DFT results

At the HSE06 level, BaLa2O4 (Fd-3m) shows a calculated minimum vertical gap between the valence and conduction bands of 4.86 eV, a D_calc of 5.55 g/cm³ and a formation energy with respect to competing phases of -2 meV/atom.

According to r2SCAN, α-B2O3 (P3121) has an atomic volume of 9.2 Å³/atom. Measurements on it find a volume of 9.05 Å³/atom (diffraction).

According to r2SCAN, Li1 N2 Ta1 (Fd-3m) has a bulk elastic modulus of 176 GPa.

According to r2SCAN, Fe3 Li3 O12 Te2 (P1) has a maximum magnetic moment on an individual atom of 3.84 μ_B, a magnetisation μ_0M of 0.28 T and an energy change from FM to the most stable non-FM ordering of -116 meV per magnetic atom.

At the r2SCAN level, Mn2 O8 Rb3 (R-3m) shows an atomic volume of 17.1 Å³/atom.

According to r2SCAN, Ca5Ti2N6 (Cm) has an atomic volume of 15.7 Å³/atom.

According to r2SCAN, Fe1 Nb2 Si2 (C2/m) has an atomic volume of 14.3 Å³/atom.

According to HSEsol, Li2MgCl4 (I-42m) has an atomic volume of 23.6 Å³/atom.

At the r2SCAN+rVV10 level, hetaerolite (ZnMn2O4) shows a maximum magnetic moment on an individual atom of 3.23 μ_B, a magnetisation μ_0M of 0.00 T and an energy change from FM to the most stable non-FM ordering of -71 meV per magnetic atom.

According to r2SCAN, In4 Ir1 La1 Mg1 (P4/mmm) has an atomic volume of 24.1 Å³/atom.

According to HSE06, H2 Rb1 Tl1 (Cmcm) has a calculated minimum vertical gap between the valence and conduction bands of 0.32 eV.

According to r2SCAN, Mn1 O4 Re1 (P-1) has a maximum magnetic moment on an individual atom of 3.90 μ_B, a magnetisation μ_0M of 0.00 T and an energy change from FM to the most stable non-FM ordering of -60 meV per magnetic atom.